Computed values

MACE-MPA-0 (machine-learned potential) predicts that tetragonal zircon BiVO₄ (#141) ((001) plane strained biaxially by +2.4%, remaining dimensions unchanged) has an E_strain of 9.902 meV/atom and an average of the two in-plane principal stresses (tension taken as positive) of 4.029 GPa.

MACE-MPA-0 (machine-learned potential) predicts that tetragonal LiCdPO₄ (#82) has a softest optical mode frequency at q = 0 (negative if unstable) of 131.5 cm⁻¹.

GW (G0W0@PBE) gives orthorhombic potassium lithium tantalum oxide KLiTa₂O₆ (#25) a theoretical energy band gap of 3.5 eV.

DFT-r2SCAN gives defect chalcopyrite ZnAl₂Se₄ (remark: without LO-TO splitting) an ω_max(Γ) of 378 cm⁻¹.

DFT-PBEsol predicts that LiInCo2O4 (C2/m) (on the lattice of LiAgCo2O4) has a total magnetic moment per atom of 0.8 μB per atom.

PET-OMAD-S (machine-learned potential) predicts that monoclinic scandium indium nitride ScInN₂ (#12) has a mean atomic volume of 12 Å^3/atom.

DFT-r2SCAN gives CSi3 (P3m1) (-1% biaxial strain in the (0001) plane) a near-Fermi-level density of states (DOS, window half-width ≈ 0.2 eV) of 0.160 states/eV per atom, an E_strain of 1.863 meV/atom and an average of the two in-plane principal stresses (tension taken as positive) of -2.228 GPa.

DFT-r2SCAN predicts that SnGeO2 (P4/nmm) (remark: doubtful: it includes the strain energy of another functional's geometry) has a formation energy of -1.2 eV atom⁻¹.

DFT-PBE predicts that CoTaSi2 (Pnma) has a mean atomic volume of 14 Å^3/atom.

rev-vdW-DF2 gives hexagonal cobalt tantalum sulfide CoTaS₄ (#187) (under 0.5 GPa) a near-Fermi-level density of states (DOS, window half-width ≈ 0.2 eV) of 0.725 states/eV per atom.

DFT-PBEsol gives rhombohedral hafnium zirconium oxide HfZrO₄ (#166) (under 6 GPa) a softest optical mode frequency at q = 0 (negative if unstable) of 114.5 cm⁻¹.

optB88-vdW gives hexagonal TaSSe (#187) a mean atomic volume of 21 Å^3/atom.

PET-OMat-S (machine-learned potential) predicts that hexagonal zirconium nickel silicide ZrNi₆Si₆ (#191) (+1.5% strain applied along the [0001] axis) has a mean atomic volume of 12 Å^3/atom.

DFT-PBE predicts that rhombohedral thallium sodium chloride TlNaCl₂ (#166) has a formation energy of -1.4 eV atom⁻¹.

rigid-ion Morse (force field) predicts that monoclinic lithium chromium oxide LiCrO₂ (#12) (remark: doubtful: it relaxed to a cell whose proportions differ from the given one's by over 8%) has a mean atomic volume of 9 Å^3/atom. In the lab, LiCrO2 (R-3m) shows a volume of 8.76 Å³/atom (diffraction).

DFT-HSE06 gives monoclinic Mn₂SSe (#12) (+1.6% strain applied along the [001] axis) a total magnetic moment per atom of 0.0 μB per atom.

DFT-PBE gives trigonal Al₂SeS (#164) (at the lattice parameters of Ga₂SeS) a theoretical minimum vertical band gap of 2.158 eV.

DFT-PBEsol predicts that tetragonal Y₂Co₂O₃S₃ (#115) has a ρ_calc of 5.021 g/cm³, an average nearest-neighbour interatomic distance of 2.123 Å, a unit-cell edge length a of 3.604 Å, a cell parameter along the c axis of 11.20 Å and a mean bond length between the Co site and its 5 nearest neighbours of 2.010 Å.

DFT-PBE gives Pb3Zr2TiO9 (Amm2) (-0.5% biaxial strain in the (001) plane) an E_strain of 0.647 meV/atom and an average of the two in-plane principal stresses (tension taken as positive) of -1.312 GPa.

SevenNet-0 (machine-learned potential) predicts that RhNi3Al4 (P4/mmm) has a K_0 of 170 GPa.

DFT-r2SCAN predicts that AgCuIn2Se2S2 (P-4) has a theoretical minimum vertical band gap of 0.189 eV.

DFT-PBEsol predicts that rhombohedral lithium magnesium manganese oxide LiMg₂Mn₃O₈ (#160) has a mean atomic volume of 10 Å^3/atom.

SevenNet-l3i5 (machine-learned potential) gives monoclinic ruthenium palladium silicide RuPdSi₂ (#4) a K_0 of 213 GPa.

GFN1-xTB (tight binding) predicts that rhombohedral hafnium titanium nitride HfTi₄N₅ (#166) has an elastic stiffness c44 of 108.4 GPa.